Simulation summary

Li2ZnI4 [Pmn21]
functional: r2SCAN+rVV10
mean atomic volume: 34.1 A^3/atom
observed: Li2ZnI4 (Pnma): volume 31.79 Å³/atom (diffraction)

Chevrel phase InMo6S8
functional: r2SCAN+rVV10, for the best-conducting or the mean polarisation
remark: above a zero of ε1 at 0.40 eV that is too damped to count
E_pl of the lowest plasmon mode (best-conducting or average polarization): 22.13 eV

Os2PtBe [P4mm]
functional: r2SCAN
58.4 nm reflectivity calculated with time-dependent DFT: 31.6 %
30.4 nm reflectivity calculated with time-dependent DFT: 1.7 %
inverse absorption coefficient α⁻¹ at 58.4 nm from time-dependent density functional theory: 4.4 nm
inverse absorption coefficient α⁻¹ at 30.4 nm from time-dependent density functional theory: 17.2 nm

PbBiO2Br [Amm2, orthorhombic]
functional: r2SCAN
ρ: 7.68 g/cm3
energy above the convex hull of competing phases: 59 meV atom⁻¹

Cs2TiOF4 [P4mm]
functional: G0W0@r2SCAN
calculated E_g,dir − E_g (G0W0, no excitonic effects): 0.00 eV

PdPtTe2 [R3m]
functional: vdW-DF-cx
net magnetization: 0.00 μB/atom

RbBaLaTi3O9 [Cm, monoclinic]
functional: r2SCAN
E_f: -3.33 eV/atom

KBrO3 [R3m, rhombohedral]
functional: r2SCAN, of the electrons alone, at long wavelengths
refraction index: 1.660
birefringence Δn: 0.133
observed: refractive index 1.599 (trigonal, at 589 nm, along c)

Hg3(SO4)S2 [Cm, monoclinic]
functional: rev-vdW-DF2
ρ: 5.80 g/cm3

NbFeSb [F-43m, cubic]
functional: HSE06
calculated smallest direct gap: 2.12 eV

palladinite (PdO)
functional: PBEsol, at 300 K with vibrations
V(300 K) from PBEsol including phonons: 12.41 A^3/atom
observed: volume 12.23 Å³/atom (diffraction)

antiperovskite Sc3InN, element: Sc
functional: PBEsol, harmonic
PBEsol frequency of the lowest zone-center optical mode (imaginary given as negative): 153 cm-1
PBEsol maximum zone-center phonon frequency without the nonanalytic term: 488 cm-1
lowest cell-doubling zone-boundary phonon frequency from PBEsol (imaginary frequencies given as negative): 111 cm-1
largest imaginary phonon frequency from PBEsol (shown as negative, 0 if none): 0 cm-1
maximum phonon frequency (PBEsol): 494 cm-1
average phonon frequency (PBEsol): 250 cm-1

NaBi(IO3)4 [P21212, orthorhombic]
functional: r2SCAN+rVV10
mean atomic volume: 14.6 A^3/atom
observed: NaBi(IO3)4 (Cc): volume 15.65 Å³/atom (273 K, diffraction)

SrAl2Si2 [P-3m1, trigonal]
functional: PBEsol with the coupling to phonons
Sommerfeld constant γ: 2.28 mJ/(mol K²)

SiBr2 [Pnma, orthorhombic]
functional: an independent-particle absorption spectrum (r2SCAN, shifted to HSE06's gap)
absorption onset (α = 1 μm⁻¹): 2.65 eV
IPA optical dielectric constant: 3.85
calculated offset of the absorption edge above E_g: 0.00 eV

SbI3 [Immm, orthorhombic]
functional: rev-vdW-DF2
mean atomic volume: 40.5 A^3/atom
observed: SbI3 (R-3): volume 42.20 Å³/atom (diffraction)

(NO2)BrF6 [P2/m, monoclinic]
functional: r2SCAN+D4
net magnetization: 0.00 μB/atom

Ge2SbP3 [Pnma, orthorhombic]
functional: r2SCANh
calculated smallest direct gap: 2.07 eV
ρ: 3.99 g/cm3

Bi(TeO3)F [P21, monoclinic]
functional: r2SCAN+D4
net magnetization: 0.00 μB/atom

ThPSe [P4/nmm, tetragonal]
functional: r2SCAN+rVV10
width of the spectral range with hyperbolic behavior: 1.07 eV
chroma: 9
CIELAB lightness: 56
a*: 1
b*: -9
smallest eigenvalue of the plasma frequency tensor: 0.93 eV

melilite-type Ca2MgSi2O7
functional: an optimally tuned hybrid (PBE-based)
calculated difference between the minimum direct gap and the fundamental gap with the optimally tuned hybrid functional: 0.50 eV
tuned short-range Fock exchange fraction α: 34.6 %
WF spread Ω for the orbital used to tune the hybrid: 0.97 Å²

Sr2GaSiC6 [P-6m2, hexagonal]
functional: r2SCAN
E_f: -0.25 eV/atom

Th2IrReI2 [R3m, rhombohedral]
functional: r2SCAN
mean atomic volume: 32.7 A^3/atom

KTaMoO6 [Cmm2, orthorhombic], gap: G0W0, wavelength: 285, thickness: 500
functional: r2SCAN
calculated Kane energy at the minimum direct band gap: 0.00 eV

ScOI [P4/nmm, tetragonal]
functional: r2SCAN
conduction-band effective mass: 2.21 mₑ

LiLaS2 [R-3m, rhombohedral]
functional: r2SCAN+rVV10
E_f: -2.09 eV/atom

NbNBr2 [Imm2, orthorhombic]
functional: r2SCAN+D4 with independent particles and HSE06's gap
polarization anisotropy of the absorption onset: 0.62 eV

AgC4N3 [Ima2, orthorhombic]
functional: DD-r2SCANH with spin-orbit coupling
difference between the lowest direct and fundamental band gaps (E_dir − E_g) in DD-r2SCANH: 0.05 eV

WO2Br2 [Cc, monoclinic]
functional: r2SCAN
conduction-band effective mass: 0.74 mₑ

Pb2TeI2 [P-3m1, trigonal], carriers: electrons
functional: full matrix elements in PBEsol, on HSE06's bands
electron mobility μ_e (full matrix elements): 220 cm² V⁻¹ s⁻¹

La2Ge2Se [R-3m, rhombohedral]
functional: r2SCAN+rVV10
E_f: -1.40 eV/atom

NaLi3Sn2 [P63/mmc, hexagonal]
functional: r2SCAN
E_f: -0.33 eV/atom